Computed values

We ran PW91 on RhCo [P3m1] (ordered, space group P3m1, 12% unlike pairs) (remark: doubtful: it includes the strain energy of another functional's geometry) and found that its energy relative to the P63/mmc ordering is 5.555 meV per atom. When Fe3AlH [Pm-3m] (spins alternating (111) planes) is calculated with PBEsol, the volume is 9.4 Å³/atom. We ran PBE on Mn3Pt [P6_3/mmc] (under uniaxial strain of +1.5% in the [1-100] direction) (remark: doubtful: it includes the strain energy of another functional's geometry) and found that its E_strain is -5.039 meV per atom. Measurements on NaV2O5 (Pmmn) find a = 3.61, b = 11.311, c = 4.8 Å (295 K, diffraction, on the paper's own axes). Measurements on NaV2O5 (α', Pmn21) find a density of 3.42 g/cm³ (directly measured density). We ran PBEsol on α′-NaV2O5 and found that its lattice parameter a is 3.578 Å, its unit-cell parameter b is 11.26 Å, its c is 4.871 Å, its calculated density is 3.467 g/cm3 and its mean nearest-neighbour (NN) spacing is 1.814 Å. We ran LDA on CsPt2Se3 [R-3m] ((0001) biaxial strain, ε = +1%) and found that its E_strain is 1.423 meV per atom and its mean in-plane stress σ∥ (positive = tensile) is 0.863 GPa. When GeBi4Te7 [P-3m1] (-0.75% uniaxial strain along [1-100]) is calculated with rVV10 (remark: without LO-TO splitting), the highest phonon wavenumber at q = 0 (without LO–TO splitting) is 139 cm^-1. Experimentally, CsGeI3 (R3m) has a band gap of 1.6 eV. When cubic perovskite CsGeI3 is calculated with GW (G0W0@LDA), the calculated lowest direct bandgap is 1.065 eV. When pyrochlore Y2Hf2O7 (under uniaxial strain of -1% in the [001] direction) is calculated with PBE, the E_strain is 1.132 meV per atom and the uniaxial tensile stress (negative in compression) is -2.609 GPa. We ran PET-OMAD-S (machine-learned potential) on W2MoO9 [Cmmm] and found that its volume is 15.0 Å³/atom. Experiment gives MgTiO3 (geikielite, R-3) at ambient pressure a band gap of 3.7 eV. When MgTiO3 [P4mm] (at 10 GPa) is calculated with WC, the calculated lowest direct bandgap is 3.095 eV. We ran RPBE on CoAg [R-3m] (spin polarization neglected) and found that its relative energy (reference: run with ferromagnetic initial moments) is 419.5 meV per Co atom. Experiment gives unstrained Ni3Fe (Cu3Au type, Pm-3m) an ordered moment of 2.97 μB (for Fe, ordered, neutron diffraction). We ran LAK on awaruite (Ni3Fe) ((001) biaxial strain, ε = +2%) and found that its mean density of states in a window of roughly ±0.2 eV centred on EF is 0.504 states/eV per atom, its mean carrier speed at the Fermi energy is 4.129 10⁵ m/s, its spin polarisation of the electronic states near the Fermi level is -48.90 % and its highest spin moment of any atom is 3.304 μB. When Nb4AlN5 [C2/m] ((100) biaxial strain, ε = -3%) is calculated with PBE, the volume is 10.1 Å³/atom. When TiVO4 [I-4m2] ((001) biaxial strain, ε = +2.4%) is calculated with PBE, the lattice strain Δd/d0 of the (001) planes is -3.331 %. Experimentally, Au (Fm-3m) has a C44 of 42 GPa (fcc, 298 K), a Poisson's ratio of 0.42 (fcc), a longitudinal speed of sound of 3316 m/s, a transverse speed of sound of 1200 m/s (293 K, hard-drawn) and a Debye temperature of 164 K (calorimetric). When Au [Fm-3m] is calculated with BLYP, the C44 is 8.74 GPa, the Poisson's ratio (Hill) is 0.466, the polycrystalline P-wave velocity is 2.593 km s⁻¹, the polycrystalline transverse sound velocity is 0.653 km s⁻¹ and the Debye temperature (elastic) is 82.67 K. We ran PBEsol on BiAsO4 [Cmmm] and found that its minimum optical phonon frequency ω_min at the Γ point (imaginary modes negative) is 66.58 cm^-1. We ran LDA on AuGaO2 [R-3m] (remark: doubtful: it includes the strain energy of another functional's geometry) and found that its formation energy is -1.46 eV atom⁻¹. When NaLiSnMoO6 [R3] is calculated with PBEsol, the calculated bandgap energy is 2.29 eV. We ran GLLB-SC on ordered Mg0.75Cd0.25S [P-43m] ((111) biaxial strain, ε∥ = -4.5%, ε⊥ = 0) and found that its CBM effective mass is 0.29 m_0. When MgCdSn2O6 [R3] is calculated with HSE06@PBE, the calculated lowest direct bandgap is 3.202 eV. We ran r2SCAN on ordered Ge0.1Si0.9 [Cm] (under 1.5 GPa pressure) and found that its orientationally averaged effective hole mass (harmonic average) is 0.213 m_0. We ran r2SCAN on spinel GeFe2O4 (under 6 GPa pressure) and found that its magnetic moment per atom is 1.14 μB per atom. When InAlO3 [R-3c] (with the lattice vectors of YAlO3) is calculated with r2SCAN, the orientationally averaged effective hole mass (harmonic average) is 0.799 m_0. When Mg2SnGeO6 [R3] is calculated with PBE (remark: doubtful), the orientationally averaged effective hole mass (harmonic average) is 1.957 m_0. We ran GW (G0W0@PBE) on ordered Na0.5Li0.5S [P6_3/mmc] ((0001) biaxial strain, ε = +1.5%) and found that its calculated bandgap energy is 2.66 eV. We ran MACE-MPA-0+D3(BJ) (machine-learned potential) on MgCd2ZnO4 [P3m1] and found that its volume is 14.2 Å³/atom. When YScInN3 [P-3m1] (ordered, space group P-3m1, 33% unlike pairs) is calculated with PBEsol, the volume is 12.6 Å³/atom. We ran PET-OMat-S (machine-learned potential) on ordered Co3Ge0.5Si0.5 [P4/mmm] and found that its minimum optical phonon frequency ω_min at the Γ point (imaginary modes negative) is 120.0 cm^-1. We ran rSCAN on Pb3ZrTi2O9 [Pm] (remark: doubtful: it includes the strain energy of another functional's geometry) and found that its formation energy is -2.64 eV atom⁻¹. We ran PET-MAD-S 1.6+D3(BJ) (machine-learned potential) on ordered InP0.4Sb0.6 [R3m] ((11-20) biaxial strain, ε = -1.5%) and found that its volume is 30.0 Å³/atom. When Sn2GeSi3N8 [Pm] is calculated with LDA (remark: doubtful: it includes the strain energy of another functional's geometry), the formation energy is -0.72 eV atom⁻¹. We ran PBE on HgZn2Sn3P6 [P-4m2] ((110) biaxial strain, ε = +1%) and found that its lattice parameter a is 4.085 Å, its c is 17.59 Å, its calculated density is 4.942 g/cm3, its mean nearest-neighbour (NN) spacing is 2.489 Å, its shortest Zn nearest-neighbour distance is 2.414 Å and its longest Zn–X distance (X = first-shell neighbor) is 2.415 Å.